* W2MoO9 (P2): HSE calculated least direct gap 3.69 eV, density 5.89 g/cm³, energy above competing phases 17 meV/atom
* PbCu$_2$O$_2$ (lead copper oxide) (C2/c), temperature: 300, mass of: Pb, mass: 64.0: Boltzmann equation in the hybrid HSE06, with Pb's mass set to 64 share of the lattice thermal conductivity that is tunnelling between modes at 300 K by the Boltzmann equation in HSE06, with one element's mass changed 5.36 %, share of the heat-carrying phonons' scattering that is by four-phonon collisions at 300 K by the Boltzmann equation in HSE06, with one element's mass changed 14.5 %, free path beyond which half of the heat is carried at 300 K by the Boltzmann equation in HSE06, with one element's mass changed 23.8 nm, lattice thermal conductivity along a at 300 K by the Boltzmann equation in HSE06, with one element's mass changed 3.36 W/(m K), lattice thermal conductivity along b at 300 K by the Boltzmann equation in HSE06, with one element's mass changed 4.04 W/(m K), lattice thermal conductivity along c at 300 K by the Boltzmann equation in HSE06, with one element's mass changed 3.64 W/(m K)
* Na$_{12}$Sr$_2$Ca(CN$_2$)$_9$(10$\bar{1}$2) surface (P$\bar{3}$m1): r²SCAN surface energy 1.09 J/m2
* CaCdSiS$_4$ (Ama2): r²SCAN+rVV10 hydrostatic piezoelectric coefficient 6.0 pC/N, least principal strain coefficient in a field along the polar axis -1.9 pC/N, largest piezoelectric shear coefficient 14.8 pC/N, largest coupling of a shear thickness vibration 5.4 %
* Mg$_2$Ni$_3$O$_5$ (magnesium nickel oxide) (P2$_1$/m): r²SCAN+U shear modulus 111 GPa, Young's modulus 280 GPa
* Ga$_2$Si$_2$O$_7$ (C2/c): r²SCAN bulk modulus 129 GPa
* Cs2KBiF6 (Fm-3m), (110) surface: r²SCAN+rVV10 surface energy 0.35 J/m2
* MnO (manganese oxide) (I$\bar{4}$m2): r²SCAN volume 12.8 Å³/atom [lab value: MnO (Fm-3m): volume = 10.96 Å³/atom (diffraction)]